Calculated properties

SiC2N4 (Pn-3m)
functional: BLYP
volume: 21.5 Å³ per atom

Pb2Mg3S4Se (R3m)
functional: r2SCAN
volume: 27.6 Å³ per atom

C9H4Cl3IO (P-1), at 3 GPa
functional: rVV10
volume: 12.8 Å³ per atom
experiment: C9H4Cl3IO (P-1) at ambient pressure: volume = 15.76 Å³/atom (296 K, diffraction)

Nb3Mo3PbGe (R3)
functional: r2SCAN
volume: 17.0 Å³ per atom

Heusler MnCo2Ge
functional: PET-OMat-S (machine-learned potential)
volume: 11.8 Å³ per atom

scheelite-type YVO4, -1.5% uniaxial strain along [001]
functional: HSE06
volume: 11.7 Å³ per atom
experiment: unstrained YVO4 (I41/amd): volume = 13.28 Å³/atom (diffraction)

CdZn2Se2Te (P3m1)
functional: SevenNet-l3i5 (machine-learned potential)
volume: 27.6 Å³ per atom

VTiMoS6 (P3m1)
functional: r2SCAN+D3(BJ)
volume: 18.0 Å³ per atom

ZrTiTa2N4 (Pmm2), -1% biaxial strain in the (001) plane
functional: PBEsol
volume: 10.4 Å³ per atom

IrPtNi2Al4 (I4mm), +3% uniaxial strain along [110]
functional: PBEsol
volume: 13.0 Å³ per atom

Pt5O8 (F-43m)
functional: PET-OMat-S (machine-learned potential)
volume: 14.0 Å³ per atom

Cs2UO2Br4 (C2/m)
functional: PBEsol
volume: 32.1 Å³ per atom
experiment: Cs2UO2Br4 (P21/c): volume = 33.03 Å³/atom (100 K, diffraction)

ZrRuSi (P-62m)
functional: HSE06
volume: 15.7 Å³ per atom
experiment: volume = 15.78 Å³/atom (diffraction)

C5H4N2Se2 (P2_1/m)
functional: rVV10
volume: 12.0 Å³ per atom

InGaP2 (P3m1)
functional: PBEsol
volume: 22.7 Å³ per atom

BeCu2SnTe4 (I-4)
functional: PBEsol
volume: 26.4 Å³ per atom